Simulation summary

CrGa2TeO8 (space group Cmmm), -2.4% biaxial strain in the (001) plane by PBEsol (remark: doubtful: two programs disagree under PBEsol) -> ΔE vs. the undeformed cell 5.554 meV atom⁻¹
Pb3Ge2O7 (space group R-3c) by SevenNet-0 (machine-learned potential) -> elastic constant C44 16.50 GPa, VRH Poisson's ratio 0.310, longitudinal acoustic velocity (polycrystalline average) 2.179 km/s, vt (polycrystal) 1.143 km/s, Debye temperature from elastic wave velocities 143.9 K
InBiSe2 (space group R3m), +1.5% uniaxial strain along [1-100], other dimensions held by HSE06 -> calculated bandgap 0.7 eV
Ba2Fe2O5 (space group P4/mmm) by r2SCAN (remark: not the ground state) -> density of states N(E) averaged over approximately EF ± 0.2 eV 0.293 states/eV per atom, spin polarisation in the vicinity of the Fermi level -64.85 %, maximum atom-resolved spin moment 3.797 μB; vs measured: BaFeO2.5 (monoclinic vacancy-ordered perovskite, P21/c): ordered moment = 3.8 μB (for Fe, 300 K, neutron powder diffraction)
VRu7 (space group Fm-3m) by HSE06 (remark: doubtful) -> density of states N(E) averaged over approximately EF ± 0.2 eV 0.688 states/eV per atom
Mg3RuAu2 (space group P4/mmm) by HSE06 (remark: doubtful: it includes the strain energy of another functional's geometry) -> E_f -0.4 eV per atom
Cd2Mg2CsAs3 (space group P-4m2) by WC -> volume per atom 27 Å3/atom
In5CoY (space group P4/mmm), +2.4% uniaxial strain along [001] by HSE06 -> calculated bandgap 0.0 eV
VPtGeSi (space group P4mm) by PBEsol -> density of states N(E) averaged over approximately EF ± 0.2 eV 0.651 states/eV per atom, G_VRH 70.87 GPa, Hill-averaged Young's modulus 186.9 GPa, elastic constant C11 206.3 GPa, elastic constant C12 145.5 GPa, elastic constant C13 147.1 GPa
MoTi2Ge2Si4 (space group C222) by PBEsol -> E_f -0.6 eV per atom
As2S2Se (space group R3m), on the lattice of Sb2S2Se by B1WC -> calculated bandgap 0.9 eV; vs measured: unstrained As2S2Se (amorphous): optical gap = 1.79 eV (298 K, photon energy where absorption coefficient is about 8 cm-1, optical transmission)
TiMo2TaSi4 (space group Pmm2), -1.2% biaxial strain in the (100) plane by SevenNet-0 (machine-learned potential) -> volume per atom 15 Å3/atom
BaSrCaLaTe4 (space group P2/m) by r2SCAN -> unit-cell parameter a 8.113 angstrom, b-axis lattice constant 4.669 angstrom, length of lattice vector c 8.184 angstrom, calculated density 5.188 g/cm³, ⟨dNN⟩ 3.260 angstrom, angle between the a and c axes of the conventional cell 109.3 deg
C26H8Cl2F14N2O4 (space group P-1) by HSE06+D3(BJ) -> E_f -0.7 eV per atom
IrBa2O6 (space group Fm-3m) by HISS -> volume per atom 15 Å3/atom
Ga6Ag2AuPd (space group P2) by PBEsol -> 589 nm reflectivity 75.14 %, optical constant n at 589 nm 2.169, 589 nm extinction coefficient 4.985, optical constant n at 193 nm 0.776, 193 nm extinction coefficient 1.883
WS2 (space group R-3m) by RPA@r2SCAN -> E_f -0.7 eV per atom; vs measured: WS2 (C7, P63/mmc): formation enthalpy = -259.4 kJ/mol (298.15 K)
Al4Ru6SiGe (space group C2/m), +1% uniaxial strain along [100], other dimensions held by r2SCAN -> density of states N(E) averaged over approximately EF ± 0.4 eV 0.548 states/eV per atom, ΔE vs. the undeformed cell 1.582 meV atom⁻¹, applied uniaxial stress (σ > 0 for tension) 3.904 GPa
Ce2S2Te (space group I4/mmm) by PET-OMat-S (machine-learned potential) -> E_f -1.6 eV per atom
BiBa2I (space group R-3m) by r2SCAN -> reciprocal of the direction-averaged inverse hole effective mass 0.620 m₀, G_VRH 12.08 GPa, Hill-averaged Young's modulus 30.34 GPa, elastic constant C11 40.18 GPa, elastic constant C12 12.71 GPa
Ba5YC6 (space group C2/m), +0.75% uniaxial strain along [010] by PET-OMAD-S (machine-learned potential) -> volume per atom 22 Å3/atom
SnFeBiSrO6 (space group R3), on the lattice of SrBiFeTiO6 by PBEsol -> compression modulus 178 GPa
PbTl2Br4 (space group C2/m) by mBEEF -> reciprocal of the direction-averaged inverse hole effective mass 0.594 m₀
W5HfTa4 (space group P4/mmm) by PET-OMat-S (machine-learned potential) -> E_f 0.0 eV per atom
Cu2Pd3Mg (space group P-3m1), +3% biaxial strain in the (10-10) plane by PET-OMAD-S (machine-learned potential) -> volume per atom 14 Å3/atom
SnCdSi2O6 (space group R-3) by EV93 -> calculated bandgap 1.5 eV
alpha-V2O5 (space group Pmmn), +1.5% shear strain between [001] and [010] by DD-RSH-CAM -> calculated bandgap 4.3 eV; vs measured: unstrained V2O5 (orthorhombic alpha-V2O5, Pmmn): optical gap = 2.47 eV (powder, UV-Vis absorption)
TiTa2Al2 (space group P4/mbm) by r2SCAN -> compression modulus 163 GPa
Sn2AgSe3 (space group C2/c) by PBEsol -> volume per atom 24 Å3/atom
Hg2Sn2SeTe3 (space group R-3m) by PBEsol -> density of states N(E) averaged over approximately EF ± 0.2 eV 0.329 states/eV per atom
MAX-phase GaMo2C, -0.8% uniaxial strain along [0001] by PBEsol+DMFT -> largest lasting magnetic moment of any d shell in the paramagnetic regime 0.097 μB, maximum instantaneous local moment of a d shell 1.746 μB, quasiparticle mass enhancement 1.096
Sc2C2N4O (space group C2/c) by r2SCAN -> calculated density 3.362 g/cm³, ⟨dNN⟩ 1.535 angstrom, unit-cell parameter a 12.30 angstrom, b-axis lattice constant 5.547 angstrom, length of lattice vector c 5.531 angstrom, angle between the a and c axes of the conventional cell 103.2 deg